First-principles data

formula & symmetry & case & method & volume [Å³ per atom] & experimental value \\
\hline
Na$_2$YSbO$_4$ & P2/m, No. 10 & - & r²SCANh & 14 & - \\
Mg3ZnO4 & P-6m2 & +2% uniaxial strain along [11-20] & PET-OMAD-S (machine-learned potential) & 11 & - \\
AgTl2AlF6 & Fm-3m & - & PBEsol & 15 & - \\
SrCa2Ga & P4mm & - & LDA & 32 & - \\
Cd$_3$Hg$_3$Se$_2$Te$_4$ & Cm, No. 8 & -1.2% uniaxial strain along [010] & r²SCAN+rVV10 & 32 & - \\
Mg$_4$CuAl & I422, No. 97 & - & HSE06 & 20 & - \\
Zr$_3$MoPt$_2$Si$_3$ & Amm2, No. 38 & - & r²SCAN+D3(BJ) & 16 & - \\
BaTl$_2$ & Imma, No. 74 & - & LDA & 32 & - \\
GaAl$_5$PAs$_5$ & P3m1, No. 156 & - & HSE06 & 23 & - \\
Mg$_3$Y & Pm$\bar{3}$m, No. 221 & - & WC & 25 & - \\
Tl3In2Cl2Br3 & Cm & +1.2% biaxial strain in the (001) plane & r2SCAN & 35 & - \\
Co$_2$HfSi$_2$ & I4/mmm, No. 139 & -0.75% biaxial strain in the (100) plane & TM & 13 & - \\
HfTeSe2S2 & P-1 & - & rVV10 & 26 & - \\
Zr$_2$AuGa & Pmm2, No. 25 & - & r2SCAN & 19 & - \\
H3SBr & R3m & - & HSE06+D3 & 16 & - \\
FrInO$_2$ & I$\bar{4}$2d, No. 122 & - & AM05 & 22 & - \\
Cd2Sn3O8 & C2/m & - & MACE-MPA-0 (machine-learned potential) & 14 & - \\
MnTe & Cmc2$_1$, No. 36 & - & PBEsol+U & 32 & MnTe (P63/mmc): volume = 25.70 Å³/atom (300 K, diffraction) \\
MgYScPt$_2$ & I$\bar{4}$m2, No. 119 & - & PBEsol & 20 & - \\
In$_2$Ga$_2$N$_3$Sb & R3m, No. 160 & at 8 GPa & r²SCAN+SOC & 16 & - \\
WSi & P4/nmm, No. 129 & +1% uniaxial strain along [100] & PBEsol & 14 & - \\
InGaV$_2$O$_8$ & C2/m, No. 12 & - & LDA & 12 & - \\
Co8Sn & I4/mmm & - & r²SCAN+rVV10 & 12 & - \\
In$_7$N$_2$P$_4$As & R3m, No. 160 & -1.5% uniaxial strain along [11-20] & PBEsol & 23 & - \\
T′-phase La$_2$CuO$_4$ & - & - & HSE06 & 14 & La2CuO4 (Cmce): volume = 13.58 Å³/atom (diffraction) \\
Sr$_2$CuS$_3$ & Immm, No. 71 & - & PBEsol & 23 & - \\
HfIn$_3$ & Fmmm, No. 69 & - & r²SCAN+SOC & 22 & - \\
Cu$_2$VS$_4$ & P$\bar{4}$2m, No. 111 & +0.8% biaxial strain in the (001) plane & rVV10 & 21 & - \\
BeAl$_2$TeSe$_3$ & P1, No. 1 & - & r²SCAN+rVV10 & 24 & - \\
CrSnO$_2$ & P6$_3$/mmc, No. 194 & - & r2SCAN & 13 & - \\
Bi$_2$Te$_5$ & C2/m, No. 12 & - & rVV10 & 37 & - \\
Rh$_3$NiAl$_2$ & P4/mmm, No. 123 & - & r2SCAN & 13 & - \\